Computed values

We ran r²SCAN+rVV10 on trigonal Cs3AgSn2Cl9 (space group No. 164) and found that its D(EF) is 0.24 per eV per atom.
We ran r²SCAN on trigonal SrIrSbO6 (space group No. 163) and found that its average net Bader charge per Sr atom is 1.72 e, its average net Bader charge per Ir atom is 2.07 e, its average net Bader charge per Sb atom is 2.99 e and its average net Bader charge per O atom is -1.13 e.
When monoclinic Na2PaSnTe4 (space group No. 10) is calculated with r²SCAN+rVV10, the formation enthalpy is -0.92 eV atom⁻¹.
When tetragonal CuMg6ZnO8 (space group No. 123) is calculated with r²SCAN, the formation enthalpy is -2.49 eV atom⁻¹.
We ran r²SCAN on TmNi2B2C (space group I4/mmm) and found that its ε2^inter(0.5 eV) is 12, its ε2^inter(0.75 eV) is 16, its ε2^inter(1 eV) is 23, its ε2^inter(1.25 eV) is 20, its ε2^inter(1.5 eV) is 19 and its ε2^inter(2 eV) is 18.
We ran r²SCAN on Ca3ZnIn2 (space group Cmmm) and found that its electric field gradient Vzz at Zn is -1.24 ×10²¹ V/m², its Zn quadrupolar asymmetry parameter ηQ is 0.46, its Zn quadrupolar coupling magnitude is 3.66 MHz, its highest zero-field quadrupole resonance frequency of the Zn nuclei is 1.06 MHz, its electric field gradient Vzz at In is 1.04 ×10²¹ V/m² and its In quadrupolar asymmetry parameter ηQ is 0.18.
We ran r²SCAN on tetragonal Sc2HfZrO (space group No. 123) and found that its reflectance (λ = 450 nm) is 51 %, its reflectance (λ = 550 nm) is 55 %, its reflectance (λ = 633 nm) is 57 % and its reflectance (λ = 650 nm) is 58 %.
We ran r²SCAN on Th7Fe3 (space group P63mc) and found that its calculated bandgap is 0.00 eV. Measurements on it find a band gap of 0 eV (a metal, no gap).
When triclinic Ba2Fe3HP6O22 (space group No. 2) is calculated with HSE, the calculated bandgap is 4.01 eV.
We ran r²SCAN on orthorhombic Y5Rh2Ir (space group No. 55) and found that its 4d orbital population per Y atom (occupied states) is 1.9, its occupied Y 4d band centre relative to EF is -2.17 eV, its 4d orbital population per Rh atom (occupied states) is 8.5, its occupied Rh 4d band centre relative to EF is -2.27 eV, its 5d orbital population per Ir atom (occupied states) is 8.1 and its occupied Ir 5d band centre relative to EF is -2.91 eV.
We ran r²SCAN on tetragonal Ti2RhPdCu2Al2 (space group No. 115) and found that its average Bader volume per Ti atom is 9.7 Å³, its average Bader volume per Rh atom is 23.3 Å³, its average Bader volume per Pd atom is 22.5 Å³, its average Bader volume per Cu atom is 15.4 Å³ and its average Bader volume per Al atom is 8.0 Å³.
We ran r²SCAN+U on rhombohedral NiTi(PO4)2 (space group No. 146) and found that its effective mass of electrons in the (001) plane is 41 m_0 and its electron effective mass along c is 14 m_0.